First-principles data

At the r2SCAN meta-GGA level, Ca5MgS6 in C2/m shows a cell volume per atom of 22.2 Å^3/atom. At the r2SCAN meta-GGA level, SrIrIn6 in Pmma shows a cell volume per atom of 24.8 Å^3/atom. At the r2SCAN+U level, CaMn3O13P3 in P2_1/m, No. 11 shows a cell volume per atom of 11.6 Å^3/atom. At the r2SCAN+rVV10 level, O13P4W in P-1, No. 2 shows a cell volume per atom of 12.6 Å^3/atom. At the r2SCAN meta-GGA level, Au2Ba2In in Cmmm, No. 65 shows a cell volume per atom of 31.8 Å^3/atom. According to r2SCAN meta-GGA, Al3CuPr in I4mm, No. 107 has a cell volume per atom of 19.1 Å^3/atom. At the r2SCAN meta-GGA level, Eu2Hf2O7 in Fd-3m shows a cell volume per atom of 13.4 Å^3/atom. According to r2SCAN meta-GGA, Y6NiAl2 in P-62m has a cell volume per atom of 26.6 Å^3/atom. According to r2SCAN+rVV10, AgGa4InTe8 in C2, No. 5 has a cell volume per atom of 31.6 Å^3/atom. At the r2SCAN+rVV10 level, AcRbSiTe4 in P2_1/m, No. 11 shows a cell volume per atom of 37.8 Å^3/atom. At the r2SCAN meta-GGA level, GaPdRuZn in Pmmm, No. 47 shows a cell volume per atom of 13.7 Å^3/atom. At the r2SCAN meta-GGA level, Fe2Hf3Si3 in Cmcm, No. 63 shows a cell volume per atom of 15.4 Å^3/atom. At the r2SCAN meta-GGA level, Ag3Pd2Sr3 in Cmcm, No. 63 shows a cell volume per atom of 25.8 Å^3/atom. According to r2SCAN meta-GGA, Al4CuPd5 in P4/mmm, No. 123 has a cell volume per atom of 14.0 Å^3/atom. At the r2SCAN meta-GGA level, Hf2Cu4ZnAl in P-3m1 shows a cell volume per atom of 14.9 Å^3/atom. According to r2SCAN meta-GGA, FH2LaO2 in P2_1/m, No. 11 has a cell volume per atom of 11.5 Å^3/atom. At the r2SCAN meta-GGA level, Gd2NCl3 in Pbcn shows a cell volume per atom of 22.5 Å^3/atom. According to r2SCAN meta-GGA, In2LaPt2 in P2_1/m, No. 11 has a cell volume per atom of 21.6 Å^3/atom. According to r2SCAN+rVV10, K2MnSnTe4 in I-42m, No. 121 has a cell volume per atom of 33.2 Å^3/atom. At the r2SCAN meta-GGA level, CdMg2S5Zn2 in I-4m2, No. 119 shows a cell volume per atom of 21.9 Å^3/atom. At the r2SCAN+rVV10 level, GdSbTe3 in R3m, No. 160 shows a cell volume per atom of 33.7 Å^3/atom. At the r2SCAN meta-GGA level, F6MgNa4 in R-3c, No. 167 shows a cell volume per atom of 12.1 Å^3/atom. According to r2SCAN+U+rVV10, (H3O)FeMo2O8·2H2O in P1, No. 1 has a cell volume per atom of 10.3 Å^3/atom. According to r2SCAN meta-GGA, Ag6La5Y in Cmmm, No. 65 has a cell volume per atom of 27.1 Å^3/atom. According to r2SCAN meta-GGA, CoNi8Y3 in R-3m, No. 166 has a cell volume per atom of 14.2 Å^3/atom. According to r2SCAN+rVV10, C10H10S8 in P-1 has a cell volume per atom of 13.3 Å^3/atom. According to r2SCAN+rVV10, C5H6AgN3O3 in P1 has a cell volume per atom of 9.9 Å^3/atom. Experiment gives C5H6AgN3O3 (P1) a volume of 10.51 Å³/atom (173 K, diffraction). At the r2SCAN meta-GGA level, Li3MnPu2Se6 in C2/m, No. 12 shows a cell volume per atom of 22.7 Å^3/atom. At the r2SCAN+rVV10 level, C10H10CrO5S in P-1 shows a cell volume per atom of 11.2 Å^3/atom. According to r2SCAN+rVV10, AgCl6Rb2Tl in P2_1/c, No. 14 has a cell volume per atom of 27.9 Å^3/atom. At the r2SCAN+rVV10 level, Cs2S3Te in P2_1/c, No. 14 shows a cell volume per atom of 36.3 Å^3/atom. According to r2SCAN meta-GGA, Ag6O4Sr in Pnna, No. 52 has a cell volume per atom of 16.4 Å^3/atom. Measurements on Ag6O4Sr (Pnna) find a volume of 16.39 Å³/atom (diffraction).